triclinic Y2Mg3Ge2 [P-1]
functional: r2SCAN+D3(BJ)-ATM
density of states within about 0.4 eV of the Fermi energy: 0.465 states/eV per atom

A15 V3Au, point defect Sc_V, 1 in every 24 substituted
functional: HSE06
density of states within about 0.4 eV of the Fermi energy: 0.818 states/eV per atom

C15 TiCo2 [Fd-3m], Sc substituting for Co, 1 in 16
functional: PET-OMat-S (machine-learned potential)
substitution energy E_sub: 1.18 eV

monoclinic ScAl4N5 [Cm], point defect H_i^{0}, relative to the pure elements, supercell of 50 atoms
functional: LDA
remark: doubtful: it includes the strain energy of another functional's geometry
formation enthalpy: 1.65 eV

ZrBrCl, point defect Cl_Br^{0} in a sheet, 36-site supercell
functional: HSE06
remark: doubtful
VBM depth below vacuum: 4.34 eV

hexagonal VMoSi [P-62m], (10-10) facet, 5.7 Å thick film
functional: PET-OMat-S (machine-learned potential)
E_surf: 2.41 J m⁻²

rhombohedral La2ZnVO6 [R-3], (11-20) facet, 5.6 Å thick film
functional: r²SCAN
E_vac − E_CBM: 2.74 eV

clinopyroxene MgGeO3 [C2/c], P substituting for O (site 2 of 3), 1 in 24
functional: HISS
computed width of the largest electronic gap close to E_F: 2.429 eV
computed occupied-unoccupied gap: 2.429 eV
M_tot per cell: 1 μ_B
maximum spin magnetic moment on a single atom: 0.401 μ_B
measured: undoped MgGeO3 (Pbca): optical gap = 5.68 eV (polycrystal, 295 K, diffuse reflectance)

trigonal CsFeGaF6 [P312]
functional: PET-OMat-S (machine-learned potential)
B_0: 32 GPa

TiAuZn2, slab cut parallel to the (110) plane, about 9 Å thick, with cadmium in place of the outermost zinc
functional: GGA-PBEsol
density of states within about 0.2 eV of the Fermi energy: 0.585 states/eV per atom

Ti3TaRu2 [P4/mmm]
functional: r2SCAN+SOC
volume: 15.4 A^3/atom

calcium titanate-type MgAl2O4, point defect Sb_Mg, 1 in every 10 substituted
functional: DD-r2SCANH
remark: doubtful
computed width of the largest electronic gap close to E_F: 3.570 eV